Q: What does DFT (r2SCAN) give for orthorhombic Y2RuSn2 (Ibam)?
A: The volume is 25.0 Å³ per atom.

Q: What does DFT (r2SCAN) give for tetragonal LaRh2GaSb (P4/nmm)?
A: The volume is 20.2 Å³ per atom.

Task: estimate the DFT (r2SCAN) result for AgBePO4 (I-4).
Answer: volume 11.9 Å³ per atom
In experiments on AgBePO4 (P21/c), the volume is 11.12 Å³/atom (diffraction).

Task: estimate the DFT (r2SCAN) result for tetragonal Sc4PdPt3 (P4/mmm).
Answer: volume 17.7 Å³ per atom

Q: What does DFT (r2SCAN) give for Ag2Ga3 (Fdd2)?
A: The volume is 18.0 Å³ per atom.

Q: What does r2SCAN+U give for Sr2Mn2O5 (P4/mmm)?
A: The volume is 12.8 Å³ per atom.
When Sr2Mn2O5 (Pbam) is measured, the volume is 12.58 Å³/atom (diffraction).

Q: What does DFT (r2SCAN) give for tetragonal Rh2Pt9Au (P4/mmm)?
A: The volume is 15.3 Å³ per atom.

Q: What does r2SCAN+rVV10 give for monoclinic SrBiAuSe3 (P21/m)?
A: The volume is 25.9 Å³ per atom.

Q: What does DFT (r2SCAN) give for hexagonal Sc2Mn12Si7 (P-6)?
A: The volume is 14.1 Å³ per atom.

Q: What does r2SCAN+rVV10 give for rhombohedral Rb12KO7 (R-3)?
A: The volume is 29.6 Å³ per atom.

Task: estimate the DFT (r2SCAN) result for TaNb2W2Mo4 (C2/m).
Answer: volume 16.4 Å³ per atom

Task: estimate the DFT (r2SCAN) result for trigonal HfW3Fe8 (P3m1).
Answer: volume 13.3 Å³ per atom

Task: estimate the DFT (r2SCAN) result for tetragonal NiRh4CuIn2 (P4/mmm).
Answer: volume 14.6 Å³ per atom

Q: What does r2SCAN+rVV10 give for C9H20O4S2 (P-1)?
A: The volume is 8.2 Å³ per atom.

Q: What does DFT (r2SCAN) give for Fe4Pd5 (P63/mcm)?
A: The volume is 14.1 Å³ per atom.

Q: What does DFT (r2SCAN) give for Sr2Pt4Zn3Ge (P-4m2)?
A: The volume is 19.5 Å³ per atom.

Task: estimate the r2SCAN+rVV10 result for La2CuSe (Cmcm).
Answer: volume 27.0 Å³ per atom

Task: estimate the r2SCAN+rVV10 result for Pd3SnTe (Pmmn).
Answer: volume 18.9 Å³ per atom

Task: estimate the DFT (r2SCAN) result for orthorhombic Mg3Ir2P2 (Cmcm).
Answer: volume 16.3 Å³ per atom

Q: What does DFT (r2SCAN) give for Ag3Al4 (R-3m)?
A: The volume is 16.5 Å³ per atom.

Task: estimate the DFT (r2SCAN) result for orthorhombic Ag5SbS4Cl2 (Amm2).
Answer: volume 23.1 Å³ per atom

Q: What does r2SCAN+rVV10 give for monoclinic NpOBr2 (Cm)?
A: The volume is 23.6 Å³ per atom.

Q: What does DFT (r2SCAN) give for rhombohedral La2CS (R-3m)?
A: The volume is 23.6 Å³ per atom.

Q: What does r2SCAN+U give for tetragonal Ba2YUO6 (I4/m)?
A: The volume is 16.5 Å³ per atom.